r²SCAN gives the (112̄4) ZrPdZn surface [P6₃/mmc] a work function of 3.95 eV.
r2SCAN+rVV10 predicts that AlTe [I4/mmm] has a formation energy of -0.26 eV/atom.
r2SCAN+rVV10 gives Pd₅Cu₃ [Cmmm] a volume of 13.5 Å³/atom.
r²SCAN gives zincblende ZnPo a shear modulus of 20 GPa and a Young's modulus of 51 GPa.
HSE06 gives rhombohedral Al4C3 [R-3m] a formation energy of -0.18 eV/atom. When it is measured, the formation enthalpy is -208 kJ/mol (powder, 298.15 K, oxygen bomb combustion calorimetry).
r²SCAN gives U₂Al₃Si [R3̄m] a shear modulus of 47 GPa and a Young's modulus of 118 GPa.
HSE06 (on a learned potential's structures, which DFT didn't relax again where its forces were small, with any size correction from that potential's own relaxations, and in HSE06's lattice) predicts that Li₄TaNb₃O₁₂ [R3] has a migration barrier for interstitial Cu along the easiest path, by HSE06 of 1.227 eV.
the study of doping limits (r2SCAN+rVV10, against HSE06's band edges) gives CaLaMgTaO6 [P21] a p-type doping limit above the valence-band top of 2.08 eV and a n-type doping limit below the conduction-band bottom of 1.19 eV.
r2SCAN, against HSE06's band edges predicts that Ga_Si in wadsleyite (Mg₂SiO₄) [Imma] has a defect's acceptor level, above the valence-band top of 1.71 eV and a defect's deepest level, from the nearer band edge of 1.71 eV.
r2SCAN+rVV10 gives the (210) surface of Cd4MnTe5 [I-4] a semilocal electron affinity of 4.07 eV and a semilocal ionisation energy of 5.57 eV.
HSEsol predicts that Zn₁₆Si₁₆CSb₃₁ [C2] has a magnetic moment of 0.00 μB/atom.
r²SCAN gives the (011) NdAsO₄ surface [P2₁/c] (remark: 4f levels left out) a semilocal electron affinity of 2.71 eV and a semilocal ionisation energy of 7.76 eV.
r2SCAN+U gives neutral V_O in NaCa₄Ti₄NbSi₅O₂₅ [P1] a change of the net moment by a vacancy of 0.00 μB.
HSE06 gives Zn2ScSbO6 [R3] a calculated band gap of 4.58 eV.
r²SCAN predicts that the (110) surface of Zr2Ir6B [Fm-3m] has a work function of 4.50 eV.
the study of doping limits (r2SCAN, against HSE06's band edges) gives Ga2SiS [P-4m2] a p-type doping limit above the valence-band top of 0.28 eV and a n-type doping limit below the conduction-band bottom of -0.093 eV.
r2SCAN+rVV10 gives Na₂Cd(SO₄)₂ [C2/c] a magnetic moment of 0.00 μB/atom.
evGW0 gives Ba₃In₂O₆ [I4/mmm] a calculated band gap of 2.65 eV. Experiment gives it a band gap of 2.8 eV (tetragonal, powder).
HSEsol predicts that K7Ca8Bi8ZnCl48 [P1] has a formation energy of -1.77 eV/atom.
r2SCAN+rVV10 gives Cu2CdGeTeS3 [Cm] a bulk modulus of 72 GPa.
r²SCAN predicts that Tc2FeSi [Pmn21] has a bulk modulus of 230 GPa.
r²SCAN predicts that the (11-21) surface of ScMnGe [P-62m] has a surface energy of 1.41 J/m2.
r²SCAN gives Mg₅Al₂ [Ibam] an adsorption energy of O by r2SCAN of -2.035 eV.
r2SCAN+rVV10 predicts that ordered Mg₀.₅Hg₀.₅Te [P4̄m2] has a calculated band gap of 1.02 eV.
r2SCAN+U predicts that Sr4Ti5Si4O22 [C2/m] has a bulk modulus of 140 GPa.
HSE06 gives GeAs₂Se₄ [R3̄m] a calculated least direct gap of 0.68 eV and a calculated band gap with spin-orbit coupling of 0.62 eV.
r²SCAN gives CdAlAsSe [R3m] an electronic permittivity by r2SCAN of 7.46.
r²SCAN gives Rh₅Pt₂ [C2/m] a bulk modulus of 280 GPa.
HSE06 predicts that Cu₁₆Cd₇BeSi₈S₃₂ [Cm] has a calculated band gap of 2.42 eV.
r²SCAN gives the (210) NdRhZn surface [Pnma] an adsorption energy of H2O by r2SCAN of -0.77 eV, an adsorption energy of NH3 by r2SCAN of -0.87 eV and an adsorption energy of H2O less that of NH3 by r2SCAN of 0.105 eV.
r²SCAN predicts that neutral V_Se in stannite-type Cu₂MgSnSe₄ (Se-rich) has a formation energy of 2.08 eV.
r²SCAN predicts that Zr₂CoNi₆ [C2/m] (remark: the magnetic order is undecided) has a magnetic moment of 0.25 μB/atom.